PW91 gives Sn2Ge5Si5 in P1 an atomic volume of 24.6 A^3/atom.

MACE-MPA-0 (machine-learned potential) predicts that Sr2ZrRuO6 in I4/m ((001) biaxial strain, ε = -4.5%) has an atomic volume of 12.7 A^3/atom.

When TiC (Fm-3m) at ambient pressure is measured, the volume is 10.13 Å³/atom (diffraction). AM05 gives rock-salt TiC in Fm-3m (at 7.5 GPa) an atomic volume of 9.6 A^3/atom.

RPBE gives CuPb4Se4S4 in R3m an atomic volume of 30.0 A^3/atom.

MACE-MPA-0 (machine-learned potential) predicts that Hf3TiO8 in Pmm2 has an atomic volume of 11.1 A^3/atom.

rigid-ion Morse (force field) predicts that Ca3Fe2O6 in I4/mmm has an atomic volume of 12.3 A^3/atom.

revPBE+D3(BJ) predicts that Cu3In2GaSe6 in P-4m2 ((001) biaxial strain, ε = -1%) has an atomic volume of 23.2 A^3/atom.

DFT (LDA) predicts that Be2SnSiN4 in Aem2 has an atomic volume of 9.4 A^3/atom.

When BiScO3 (C2) is measured, the volume is 13.73 Å³/atom (diffraction). DFT (PBE) gives BiScO3 in P3m1 an atomic volume of 13.8 A^3/atom.

DFT (PBEsol) predicts that In4Ga2As3Sb3 in C2 (+1.2% uniaxial strain along [001]) has an atomic volume of 29.3 A^3/atom.

PBE+D3(BJ) predicts that TaWAs2Cl2 in P-6m2 (at p = 8 GPa) has an atomic volume of 16.6 A^3/atom.

DFT (PBE) predicts that CaCu2ZrSn2 in R3m has an atomic volume of 21.8 A^3/atom.

In the lab, unstrained VP2O7 (P21) shows a volume of 12.38 Å³/atom (diffraction). DFT (PBE) predicts that VP2O7 in P2_1 ((100) biaxial strain, ε = -1.2%) has an atomic volume of 12.9 A^3/atom.

Experimentally, V3Si (Pm-3n) has a volume of 13.24 Å³/atom (diffraction). MACE-MPA-0 (machine-learned potential) gives cubic trivanadium silicide an atomic volume of 12.7 A^3/atom.

GFN1-xTB (tight binding) predicts that CoNi4Si10 in Immm (+2% uniaxial strain along [001]) has an atomic volume of 14.7 A^3/atom.

DFT (LDA) gives SnMoS4 in P-6m2 ((0001) biaxial strain, ε = -1%) an atomic volume of 18.5 A^3/atom.

rSCAN predicts that yttrium hexaboride (YB6) in Pm-3m has an atomic volume of 9.7 A^3/atom.

DFT (PBE) predicts that Sn5Ge2Si3 in R3m has an atomic volume of 28.8 A^3/atom.

PET-OMAD-S (machine-learned potential) predicts that Ge4Si in C2/m has an atomic volume of 22.1 A^3/atom.

Experiment gives TiO2 (P42/mnm) a volume of 10.41 Å³/atom (diffraction). GFN1-xTB (tight binding) gives titanium dioxide (TiO2) in P3_221 an atomic volume of 17.0 A^3/atom.

DFT (r2SCAN) predicts that AgPt3Au2 in C2 (+1.6% biaxial strain in the (001) plane) has an atomic volume of 16.5 A^3/atom.

Measurements on BiSbO4 (C2/c) find a volume of 12.86 Å³/atom (293 K, diffraction). MACE-MPA-0 (machine-learned potential) gives bismuth antimonate (BiSbO4) in P-4m2 an atomic volume of 13.0 A^3/atom.

vdW-DF2 predicts that CuPt in P4/mmm (at p = 6 GPa) has an atomic volume of 14.8 A^3/atom.

DFT (PBEsol) gives VTaNbO6 in C2/m an atomic volume of 11.2 A^3/atom.